Computed values

WK3S4 (I-43m, #217), (001) facet, 7.6 Å film
functional: DFT-r2SCAN
calculated E_gap: 0.00 eV

AlNi2V (P4/mmm, #123), (110) facet, 7.5 Å film
functional: DFT-HSE06
calculated E_gap: 0.00 eV
measured: bulk AlNi2V (Heusler, Fm-3m): band gap = 0 eV (a metal, no gap)

MnSeTe (P3m1, #156), 2D sheet, 1 layer
functional: DFT-HSE06
calculated E_gap: 0.00 eV

Ru3Cr (Pmmn, #59), (100) facet, 8.4 Å film
functional: vdW-DF3-opt1
calculated E_gap: 0.00 eV

In5PAs2Sb2 (I-4m2, #119)
functional: DFT-HSE06
calculated E_gap: 0.29 eV

Cd2OS (Cmc2_1, #36), (110) facet, 3.5 Å film
functional: DFT-HSE06
calculated E_gap: 3.00 eV

Ni3Sb (I4/mmm, #139), (100) facet, 3.7 Å film
functional: DFT-HSE06
calculated E_gap: 0.00 eV

InCuLu (P-62m, #189), (10-10) facet, 12.6 Å film
functional: DFT-HSE06
calculated E_gap: 0.00 eV

InCu2Mn (Fm-3m, #225), (110) facet, 8.6 Å film
functional: DFT-r2SCAN
calculated E_gap: 0.00 eV

antifluorite Li2S (Fm-3m, #225)
functional: GW (G0W0@PBE)
calculated E_gap: 4.97 eV

NiBa2F6 (P-3m1, #164)
functional: DFT-r2SCAN
calculated E_gap: 3.52 eV

IrRh2Ni2Al5 (R3m)
functional: DFT-HSE06
calculated E_gap: 0.00 eV

Ga2Ta3Zr (Fmm2, #42), (110) facet, 8.9 Å film
functional: HISS
calculated E_gap: 0.00 eV

PtRhFeMg (F-43m, #216), (110) facet, 6.4 Å film
functional: HISS
calculated E_gap: 0.00 eV

Ir6NiGa5 (Immm)
functional: DFT-HSE06
calculated E_gap: 0.00 eV

Au10IrAg (P-1, #2)
functional: DFT-HSE06
calculated E_gap: 0.00 eV

D03 Ta3W (Fm-3m), (110) surface, 9.2 Å film
functional: DFT-HSE06
calculated E_gap: 0.00 eV

MgY2Te4 (C2/m), (010) surface, 10.6 Å film
functional: DFT-HSE06
calculated E_gap: 1.93 eV

LaAu2ZnAl (F222)
functional: r2SCAN+SOC
calculated E_gap: 0.00 eV

Zn3HgS3Se (Cm, #8)
functional: DFT-HSE06
calculated E_gap: 1.15 eV

BiSb3SeTe5 (Cm), sheet, 2 layers
functional: HSE06@PBE
calculated E_gap: 0.74 eV

Ga6Cd3Zn2LiBa3 (C2, #5)
functional: DFT-HSE06
calculated E_gap: 0.00 eV

ZnRuBaP (P4/nmm, #129), (100) facet, 7.9 Å film
functional: DFT-PBEsol
calculated E_gap: 0.00 eV

Ge2Mg2S3Te (Cm, #8)
functional: DFT-HSE06
calculated E_gap: 1.33 eV

Bi2U (P4/nmm, #129), (101) facet, 7.9 Å film
functional: rVV10
remark: not the ground state; doubtful
calculated E_gap: 0.00 eV
measured: bulk Bi2U (P4/nmm): band gap = 0 eV (a metal, no gap)

Hf2MnB2 (P4/mbm), (101) surface, 5.8 Å film
functional: DFT-HSE06
calculated E_gap: 0.00 eV

BiTeCl (P6_3mc, #186)
functional: DFT (LDA)
calculated E_gap: 1.10 eV
measured: band gap = 0.77 eV (an absorption edge that doping may raise slightly, at 5 K, by infrared transmission, on thin flakes)

NiPdF2 (R-3m, #166), (11-20) facet, 8.6 Å film
functional: DFT-HSE06
remark: doubtful
calculated E_gap: 0.50 eV

AlGa3La (I4mm, #107)
functional: HSEsol
calculated E_gap: 0.00 eV

SnCdNa2S4 (I-4, #82), (100) facet, 9.7 Å film
functional: sX-LDA
calculated E_gap: 2.51 eV

Al6Au3Sr2 (P-62m, #189), (10-10) facet, 13.7 Å film
functional: vdW-DF2
calculated E_gap: 0.00 eV

AgCuF6 (R-3)
functional: DFT-r2SCAN
calculated E_gap: 1.03 eV